DFT results

Cu2Sb-type MnAlGe [P4/nmm, tetragonal], +2% uniaxial strain along [001]; PBEsol; magnetic moment 0.64 μB/atom [measured: unstrained MnAlGe (Cu2Sb type, P4/nmm): saturation moment per atom = 0.567 μB]
Sc2ZnIn [Fm-3m, cubic]; PBEsol; resistivity at 300 K 31.6 μΩ cm
SrCuIn2Ge [I4mm, tetragonal]; PET-MAD-S 1.6 (machine-learned potential); formation energy -0.44 eV/atom
SrNiSi [P4/nmm], -0.5% biaxial strain in the (001) plane; CHGNet 0.3.0 (machine-learned potential) (remark: doubtful: it relaxed to a cell whose proportions differ from the given one's by over 8%; without LO-TO splitting); highest zone-center phonon 271 cm-1
SrBi2HfO6 [R3, rhombohedral], at 3 GPa; WC; calculated smallest direct gap 3.176 eV
Ta2W5 [R-3m]; r2SCAN; lattice constant a 4.519 Å; lattice constant c 19.46 Å; density 18.54 g/cm³; mean distance to the nearest neighbour 2.735 Å
Sc2MoGa5 [I4mm]; r2SCAN; density of states within about 0.2 eV of the Fermi level 0.404 states/eV per atom
Lu2AsTe [R-3m]; PBEsol; elastic constant C13 56.17 GPa; elastic constant C33 122.0 GPa; elastic constant C44 66.81 GPa; Poisson's ratio (Hill average) 0.244; longitudinal speed of sound in a polycrystal 3.884 km/s; transverse speed of sound in a polycrystal 2.261 km/s
CuIn2PSe2 [I-4m2, tetragonal]; r2SCAN (remark: doubtful: the gap is so narrow that the bands may be crossed or inverted); calculated smallest direct gap 0.096 eV
K2CdO2 [I4/mmm, tetragonal]; LDA; volume 19.3 Å³/atom [measured: K2CdO2 (Pbcn): volume = 19.20 Å³/atom (diffraction)]
beta-NaN3; HSE06@PBE; calculated band gap 5.29 eV
SnC2O4 [C2/c, monoclinic]; HLE17; calculated band gap 3.08 eV